{"formula": "Cu2O", "sg": "Pn-3m", "xc": "PBEsol", "computed minimum direct band gap [eV]": 0.528, "expt.": "band gap 2.17 eV"}
{"formula": "quartz (silica)", "sg": "P3_121", "case": "(10-10) facet, 15.9 Å thick film", "xc": "PBE", "computed minimum direct band gap [eV]": 2.483, "expt.": "bulk SiO2 (P42/mnm): optical gap 8.75 eV (single crystal, 290 K, optical absorption threshold)"}
{"formula": "HgZnSeTe", "sg": "P3m1", "xc": "HSE06", "computed minimum direct band gap [eV]": 0.666}
{"formula": "PbSb2O6-type calcium metaantimonate", "case": "(11-20) facet, 10.6 Å thick film", "xc": "HSE06", "computed minimum direct band gap [eV]": 3.577}
{"formula": "orthorhombic palladium disulfide", "case": "free-standing 2D crystal, 1 ML", "xc": "r2SCAN+rVV10", "computed minimum direct band gap [eV]": 1.877}
{"formula": "Ga2TeSe", "sg": "Cm", "case": "free-standing 2D crystal, 2-layer-thick film", "xc": "PBE0@PBE", "computed minimum direct band gap [eV]": 2.781, "expt.": "GaTe0.5Se0.5 (alloy, monoclinic, C2/m): band gap 1.8 eV (nanostructure, photoluminescence)"}
{"formula": "alpha-MgCl2", "sg": "R-3m", "case": "sheet, 2 layers", "xc": "HSE06", "computed minimum direct band gap [eV]": 7.427, "expt.": "bulk MgCl2 (R-3m): band gap 7.5 eV (estimated from Cl K X-ray emission and absorption spectra)"}
{"formula": "SnPtS2Se2", "sg": "Pm", "xc": "PBE+D3(BJ)", "computed minimum direct band gap [eV]": 0.583}
{"formula": "Cd2SeTe", "sg": "P3m1", "case": "(11-20) facet, 6.6 Å thick film", "xc": "HSE06+D3(BJ)", "computed minimum direct band gap [eV]": 2.659}
{"formula": "AgCu3O2", "sg": "Cmce", "case": "(110) surface, 8.7 Å film", "xc": "r2SCAN+D4", "computed minimum direct band gap [eV]": 0.359}
{"formula": "ZrTiO4 (zirconium titanate)", "sg": "C2/m", "case": "(100) facet, 10.1 Å thick film", "xc": "PBEsol", "computed minimum direct band gap [eV]": 2.145, "expt.": "bulk ZrTiO4 (alloy, Pbcn): band gap 3.65 eV (diffuse reflectance at room temperature)"}
{"formula": "GaP (gallium phosphide)", "case": "(110) facet, 3.8 Å thick film", "xc": "HSE06@PBE", "computed minimum direct band gap [eV]": 2.833, "expt.": "bulk GaP (F-43m): smallest direct gap 2.78 eV (E0 end point of the alloy series)"}